Simulation summary

According to PBE+D3(BJ), MgBrI (P3m1) (+0.8% uniaxial strain along [11-20]) has a lattice parameter along the a axis of 3.984 Å, a lattice parameter c of 6.517 Å, a mass per unit volume of 4.263 g/cm³, an avg. NN distance r_NN of 2.764 Å, a minimum distance from I to its nearest neighbors of 2.874 Å and a maximum first-shell bond length around iodine of 2.884 Å.
According to GGA-PBE, HfN (hafnium mononitride) (P63/mmc) (+3.6% uniaxial strain along [0001]) (remark: doubtful) has a mean carrier speed at the Fermi energy of 5.066 10⁵ m/s.
Measurements on unstrained SiC (8-layer polytype, P63mc) find a volume of 10.34 Å³/atom (diffraction). According to DFT-LDA, 8H-silicon carbide (-4.5% uniaxial strain along [0001]) has a cell volume per atom of 9.8 A^3/atom.
According to rev-vdW-DF2, PbZnSSe (P3m1) (+3% uniaxial strain along [0001], other dimensions held) (remark: without LO-TO splitting) has a highest optical phonon frequency at Γ of 266 cm-1.
According to HSE, Sc4InAl3N8 (C2/m) (+1% uniaxial strain along [100]) has a calculated energy gap of 2.17 eV.
At the GGA-PBEsol level, a 2D form of Ga6TeSe2S3 (+0.8% uniaxial strain along a shortest lattice vector) (remark: doubtful) shows a valence band maximum below the vacuum level of 6.04 eV.
According to PW91, MnCd (Pm-3m) has a D(E) averaged from about 0.4 eV below to about 0.4 eV above E_F of 0.656 states/eV per atom and a largest atomic spin magnetic moment of 3.668 Bohr magnetons.
According to HSE, a 2D form of GeSb2Te4 (GST124) (remark: doubtful) has a conduction band minimum below the vacuum level of 4.21 eV.
At the DFT-LDA level, WRu3N4 (P-3m1) shows a cell volume per atom of 9.6 A^3/atom.
At the DFT-LDA level, ordered Sn0.25Ge0.75O2 (C2/m) (+0.5% uniaxial strain along [001]) (remark: doubtful: the cell may not be fully relaxed) shows a lattice parameter along the a axis of 8.867 Å, a unit-cell edge length b of 5.911 Å, a mass per unit volume of 6.532 g/cm³ and an average lateral strain of -0.174 %.
At the GGA-PBE level, ZnLa2P2Te (P-6m2) (+1.5% biaxial strain in the (0001) plane, other dimensions held) shows a strain energy of 4.300 meV atom⁻¹ and an average in-plane stress (σ_xx + σ_yy)/2 (tensile > 0) of 1.397 GPa.
At the GGA-PBEsol level, cuprite (dicopper oxide) (+3% uniaxial strain along [111], other dimensions held) shows an avg. NN distance r_NN of 1.858 Å, a minimum distance from Cu to its nearest neighbors of 1.858 Å and a maximum first-shell bond length around copper of 1.862 Å.
According to GGA-PBE, a 2D form of MoO2Br2 (molybdenum dibromide dioxide) (+0.5% biaxial strain in its plane) has a valence band maximum below the vacuum level of 6.99 eV.
At the PET-OMat-S (machine-learned potential) level, Fe6PtNi (P4/mmm) (+2% biaxial strain in the (001) plane, other dimensions held) (remark: doubtful: it relaxed to a cell whose proportions differ from the given one's by over 8%) shows a strain energy of 8.568 meV atom⁻¹ and an average in-plane stress (σ_xx + σ_yy)/2 (tensile > 0) of 5.527 GPa.
According to r2SCAN+rVV10, MnCdC2O6 (R-3) has a net spin moment of 0.50 μ_B/atom.
In the lab, HgSe (F-43m) shows a volume of 28.07 Å³/atom (diffraction). According to r2SCAN+SOC, tiemannite (mercuric selenide) has a cell volume per atom of 29.5 A^3/atom.
At the GGA-PBE level, a 2D form of NbWS2Se2 shows a lattice parameter along the a axis of 3.345 Å, a unit-cell edge length b of 5.787 Å, an avg. NN distance r_NN of 2.471 Å and an out-of-plane distance between the outermost atoms of 3.312 Å.
At the r²SCAN level, a 2D form of CdI2 (cadmium(II) iodide) (+1% biaxial strain in its plane) shows a conduction band minimum below the vacuum level of 3.80 eV.
At the DFT-LDA level, H4FeMnO4 (P2/m) (remark: not the ground state) shows a calculated energy gap of 0.00 eV.
At the MACE-MPA-0 (machine-learned potential) level, In3B3P5As (P3m1) (-1% uniaxial strain along [0001]) shows a cell volume per atom of 18.9 A^3/atom.
Measurements on NiSi (Pnma) find a volume of 12.09 Å³/atom (diffraction). According to GGA-PBEsol, NiSi (nickel monosilicide) (Pmmn) has a cell volume per atom of 11.3 A^3/atom.
According to r²SCAN, L12 ScGa3 (Pm-3m) (remark: doubtful) has a D(E) averaged from about 0.2 eV below to about 0.2 eV above E_F of 0.424 states/eV per atom and a mean carrier speed at the Fermi energy of 6.304 10⁵ m/s.
At the optB88-vdW level, Lu2Si2O7 (C2/m) shows a hole effective mass (harmonic mean over directions) of 2.683 m_e.
As measured, Co2Si (Pnma) has a formation enthalpy of -27.6 kcal/mol, or -0.399 eV/atom (298 K, listed as formation energy). According to GGA-PBEsol, Co2Si (P-62m) has a formation energy per atom of -0.41 eV atom⁻¹.